Calculated properties

tetragonal Cd4SrO5 (cadmium strontium oxide) (space group I4/m) by WC => volume 14 Å³ per atom
tetragonal Ir-Al compound IrAl5 (space group I4/mcm) by SevenNet-l3i5 (machine-learned potential) => volume 17 Å³ per atom
tetragonal V2NbSi2 (vanadium niobium silicide) (space group P4/mbm) by r²SCAN+SOC => volume 14 Å³ per atom
wurtzite CdS, -1% strain applied along the [0001] axis by r²SCAN+D3(BJ)-ATM => volume 25 Å³ per atom; vs observed: unstrained CdS (P63mc): volume 25.12 Å³/atom (diffraction)
trigonal Zr2SSeTe2 (space group P3m1), P = 1 GPa by rVV10 => volume 27 Å³ per atom
monoclinic ordered CdS0.25Te0.75 (space group Cm) by r²SCAN+SOC => volume 33 Å³ per atom
berndtite (SnS2) (space group P-3m1) by rev-vdW-DF2 => volume 23 Å³ per atom
monoclinic ScInY2N4 (scandium indium yttrium nitride) (space group C2/m) by DFT-PBEsol => volume 13 Å³ per atom
In5As2Sb3 (space group R3m), +1.5% biaxial strain in the (11-20) plane by DFT-r2SCAN => volume 33 Å³ per atom
Zn2Cd2OTe3 (space group C2) by DFT-HSE06 => volume 26 Å³ per atom
orthorhombic Ga3AlSb2As2 (space group Pmm2) by DFT-r2SCAN => volume 26 Å³ per atom
2H-WSe2 (space group P63/mmc) by r²SCAN+rVV10 => volume 21 Å³ per atom; vs observed: volume 20.15 Å³/atom (diffraction)
33R-SiC (space group R3m), +3% biaxial strain in the (0001) plane by MEAM (force field) => volume 11 Å³ per atom; vs observed: unstrained SiC (P3m1): volume 10.34 Å³/atom (diffraction)
orthorhombic ZnCd2S3 (zinc cadmium sulfide) (space group Cmc2_1) by DFT-PBEsol => volume 23 Å³ per atom
tetragonal Sr-Au-Sn compound SrAuSn (space group P4/nmm) by DFT-HSE06 => volume 29 Å³ per atom; vs observed: SrAuSn (Pnma): volume 25.91 Å³/atom (diffraction)
monoclinic Pb4Ge2S3Se3 (space group C2/m) by DFT-PBEsol => volume 25 Å³ per atom
monoclinic Rb2Li2Cd2SeS3 (space group C2) by rMS-RPBEl => volume 27 Å³ per atom
orthorhombic Rb3K3Hg3Te2Se (space group Imm2), P = 2 GPa by SevenNet-l3i5+D3(BJ) (machine-learned potential) (remark: doubtful: it relaxed to a cell whose proportions differ from the given one's by over 8%) => volume 33 Å³ per atom
cubic Zr-Sn compound Zr3Sn (space group Pm-3m) by DFT-r2SCAN => volume 22 Å³ per atom; vs observed: Zr3Sn (Pm-3n): volume 22.31 Å³/atom (diffraction)
Mg2OS (space group Pmmn) by mBEEF => volume 14 Å³ per atom
hexagonal SnMoS2Te2 (space group P-6m2) by r²SCAN+rVV10 => volume 24 Å³ per atom
hexagonal NaCaLuH6 (sodium calcium lutetium hydride) (space group P-6), P = 10 GPa by Hartree-Fock => volume 10 Å³ per atom
rhombohedral In2O3 (indium oxide) (space group R-3) by DFT (LDA) => volume 13 Å³ per atom; vs observed: In2O3 (R-3c): volume 12.61 Å³/atom (diffraction)
tetragonal Zn-Zr-Bi compound ZnZrBi (space group P4/nmm) by DFT-PBEsol => volume 22 Å³ per atom